Computed values

compound	symmetry	case	expt.	theory	remark	result
MgAl2GeN4	Pmn21	temperature: 300	-	r²SCAN	-	c-axis κ_lat at 300 K from first-principles Boltzmann transport (r²SCAN) 93.43 W m⁻¹ K⁻¹
Ta₄CN₃	Pm-3m, No. 221	-	-	r²SCAN	-	spin polarization of the current (negative for minority spin) 0.00 %; smallest principal value of the plasma frequency tensor 9.66 eV; ħω_p (largest principal component) 9.66 eV; resistivity–MFP product 5.4 10⁻¹⁶ Ω m²; best-axis resistivity scaling figure of merit ρ0 × λ 5.4 10⁻¹⁶ Ω m²; ρ0λ along the worst transport axis 5.4 10⁻¹⁶ Ω m²
NbBO4	I41/amd	-	-	HSE06	-	computed band gap 4.2 eV
BiNiO₄	I4₁md, No. 109	temperature: 300	-	Boltzmann equation in the hybrid HSE06	without scattering by spins, k-mesh untested	average κL at 300 K (HSE06, BTE) 10.06 W m⁻¹ K⁻¹; lowest directional lattice thermal conductivity at 300 K from the Boltzmann transport equation with HSE06 7.16 W m⁻¹ K⁻¹; ratio of κL along the most conductive direction to that along the least conductive at 300 K (Boltzmann transport, HSE06) 2.22
Pt₅Se₄	P2₁/c, No. 14	(10-3) surface	-	r²SCAN	-	workfunction 5.3 eV
SrAl₂As₂	P6₃/mmc, No. 194	(20-21) surface	-	r²SCAN	may be polar	surface energy γ 0.8 J/m2
Be₂Al₂O₅	Pna2₁, No. 33	temperature: 300	-	r²SCAN	-	c-axis κ_lat at 300 K from first-principles Boltzmann transport (r²SCAN) 27.04 W m⁻¹ K⁻¹
CaNi₂Si₂	I4/mmm, No. 139	-	-	r²SCAN	-	pressure derivative of the highest zone-centre vibrational frequency 4.28 cm⁻¹ per GPa; mode Grüneisen parameter of the highest-frequency zone-center phonon 1.35; pressure-induced shift rate of the highest-frequency Raman peak 3.94 cm⁻¹ per GPa; minimum Grüneisen parameter of zone-center modes above 50 cm⁻¹ 1.19; bulk modulus from hydrostatic compression 112 GPa; frequency of the highest optical mode at q = 0 neglecting LO–TO splitting 358 cm^-1
SnO₂	I4/m, No. 87	-	SnO2 (P42/mnm): band gap = 3.6 eV (300 K, optical)	HSE06	-	computed band gap 3.8 eV
NHF6	R3m	-	-	r²SCAN+rVV10	-	magnetization M 0.0 μB/atom
Mg₃Zn(O₂)₄	R-3, No. 148	-	-	HSE06	-	computed band gap 5.6 eV
Ti7Al	P-6m2	spin-orbit: if heavy	-	r²SCAN with the coupling to phonons	-	electronic heat capacity coefficient calculated with r2SCAN, after any correction for spin-orbit interaction 23.72 mJ/(mol K²)
GaAlSb₂	R3m, No. 160	-	-	r²SCAN+rVV10	-	computed band gap 0.7 eV
La₃AlO₆	Cmc2₁, No. 36	-	-	r²SCAN, quasi-harmonic to first order	-	direction-averaged linear expansion coefficient αL(300 K) computed with the r2SCAN functional 9.2 ppm/°C; average linear thermal expansion coefficient from 300 to 1000 K calculated with r2SCAN 10.2 ppm/°C; Grüneisen γ (300 K, r²SCAN) 1.56; isochoric temperature derivative of pressure at 300 K from r2SCAN 3.33 MPa/K
Mg₂CdV₂O₈	P2₁/c, No. 14	temperature: 300	-	Boltzmann equation in r²SCAN	-	r2SCAN BTE lattice thermal conductivity at 300 K, averaged over x, y and z 1.31 W m⁻¹ K⁻¹; lattice thermal conductivity along the least conductive direction at 300 K (BTE, r2SCAN) 1.19 W m⁻¹ K⁻¹; lattice thermal conductivity anisotropy ratio κ_max/κ_min at 300 K (BTE, r2SCAN) 1.28; average frequency-normalised phonon broadening at 300 K at the r2SCAN level 6.0 %; wave-like tunneling fraction of the lattice thermal conductivity at 300 K calculated with r2SCAN 63 %
LiZn₂SnO₄	I-42m, No. 121	-	-	PBEsol with the coupling to phonons	-	γ 7.91 mJ/(mol K²)
fluorite-type PtIn₂	-	-	-	r²SCAN	-	bulk elastic modulus 108 GPa
Ba3Pr4P5	P-3m1	-	-	r²SCAN+rVV10	-	ρ 4.63 g/cm3; energy relative to competing phases 37 meV per atom; DOS(EF) 0.13 per eV per atom
Ac₂Ge₂O₇	P-1, No. 2	(010) surface	-	r²SCAN	-	surface energy γ 0.8 J/m2
Cu₃Ti₂O₆	C2/m, No. 12	-	-	r²SCAN+U	-	computed smallest direct gap 1.52 eV
Mg₅Tl₂Ga	I4/mcm, No. 140	(101) surface	-	r²SCAN	-	surface energy γ 0.6 J/m2
Mg₃NiO₄	P4/mmm, No. 123	(110) surface	-	r²SCAN+U	-	surface energy γ 1.1 J/m2
Cs₄BaSr₃As₄O₁₂	P3, No. 143	-	-	r²SCAN	-	ρ 4.65 g/cm3; energy relative to competing phases -13 meV per atom; cohesive energy 4.52 eV/atom
KCo₂Al₈Si	Cmmm, No. 65	(221) surface, NM calculation	-	r²SCAN	-	workfunction 4.0 eV